{"compound": "rhombohedral TiBaO3", "system": "-3% uniaxial strain along [0001]", "experimental value": "unstrained TiBaO3 (R3m): volume 12.85 Å³/atom (diffraction)", "method": "SevenNet-0 (machine-learned potential)", "average volume per atom [A^3/atom]": 13}
{"compound": "hexagonal Ir", "space_group": "P63/mmc, No. 194", "experimental value": "Ir (Fm-3m): volume 14.15 Å³/atom (diffraction)", "method": "r²SCAN", "average volume per atom [A^3/atom]": 14}
{"compound": "cubic PbZn2", "space_group": "Fd-3m, No. 227", "method": "PBE", "ρ [g/cm3]": 8.880, "mean nearest-neighbour distance [Å]": 2.979, "cell parameter a [Å]": 7.967, "average Zn-site bond length (6 nearest neighbors) [Å]": 2.817}
{"compound": "rhombohedral FeMn3Si4", "space_group": "R3, No. 146", "system": "+2% uniaxial strain along [0001]", "method": "MACE-MPA-0 (machine-learned potential)", "average volume per atom [A^3/atom]": 12}
{"compound": "AlPO4", "space_group": "I-4", "system": "+1% biaxial strain in the (001) plane", "method": "r²SCAN", "remark": "without LO-TO splitting", "highest Γ-point phonon frequency [cm-1]": 1122}
{"compound": "rock salt EuS", "system": "-1.6% uniaxial strain along [111]", "method": "PET-OMat-S (machine-learned potential)", "E(ε) − E(0) [meV/atom]": 1.410, "stress along the uniaxial loading direction (positive for tension) [GPa]": -1.097}
{"compound": "ZrHfTi2O8", "space_group": "P-1", "system": "-1% biaxial strain in the (001) plane", "method": "PBE", "me* [mₑ]": 0.99}
{"compound": "tetragonal SnSi2Ge3", "space_group": "I-4m2, No. 119", "system": "-1.5% biaxial strain in the (001) plane", "method": "PBE", "remark": "without LO-TO splitting", "highest Γ-point phonon frequency [cm-1]": 385}